Calculated properties

Experiment gives Cs2NaInCl6 (Fm-3m) an optical gap of 4.9 eV (powder, UV-vis absorption). Calculations on Cs2NaInCl6 in Fm-3m with HSE yield a calculated smallest direct gap of 4.539 eV. Calculations on AlBiSe in P21/m (-1.2% uniaxial strain along [010]) with rVV10 (remark: without LO-TO splitting) yield a highest Γ-point phonon frequency of 367 cm-1. Calculations on Pt2Al in Cmc21 (on the lattice of Ni2Al) with GGA-PBEsol yield a N(E) within ~0.2 eV of E_F of 0.403 states/eV per atom. Calculations on Rb2AgRhH6 in P-3m1 (-4.5% biaxial strain in the (0001) plane, other dimensions held) with HSE yield a calculated smallest direct gap of 3.435 eV. With HSEsol, we obtain for orthorhombic TaNbMo in Imma (keeping the ZrNbMo lattice) a calculated band gap of 0.00 eV. With OFR2, we obtain for rhombohedral ScIn2AlN4 in R-3m (+1.2% (0001) biaxial strain) a calculated band gap of 1.75 eV. Calculations on rhombohedral Ta2Nb3Ge in R-3m with MACE-MPA-0 (machine-learned potential) yield an E_form of -0.04 eV/atom. Calculations on Ta2VN3 in Amm2 with HSE (remark: doubtful: it includes the strain energy of another functional's geometry) yield an E_form of -1.24 eV/atom. Calculations on Ge2SnS2Te in P3m1 with PET-OMAD-S (machine-learned potential) yield an E_form of -0.25 eV/atom. Calculations on monoclinic BiSeBr (bismuth selenobromide) in P21/m ([010]–[100] shear strain: +3.38%) with HSE06+D3 yield a mean NN distance of 2.887 angstrom, a shortest Br–neighbor distance in the first coordination shell of 3.058 angstrom and a distance from Br to its farthest first-shell neighbor of 3.102 angstrom. With MACE-MPA-0 (machine-learned potential), we obtain for orthorhombic BaSr2O3 in Immm a lowest optical phonon frequency at Γ (imaginary shown as negative) of 78.26 cm-1. With HSE, we obtain for tetragonal ScInAl2N4 in P-4m2 (+2.4% (001) biaxial strain) a calculated band gap of 3.12 eV. With r²SCAN+rVV10, we obtain for monoclinic VHf2S2Se4 in C2 (keeping the SnHf2S2Se4 lattice) a lowest optical phonon frequency at Γ (imaginary shown as negative) of -66.19 cm-1. With r²SCAN+D3(BJ), we obtain for orthorhombic InGa2AlAs4 in Pmm2 (-1.6% (001) biaxial strain) a volume of 23.4 A^3/atom. With GGA-PBEsol, we obtain for monoclinic TlNaTeBr4Cl2 in C2 an E_form of -0.92 eV/atom. With GGA-PBEsol, we obtain for trigonal InAlPAs in P3m1 (under 2 GPa) a volume of 23.5 A^3/atom.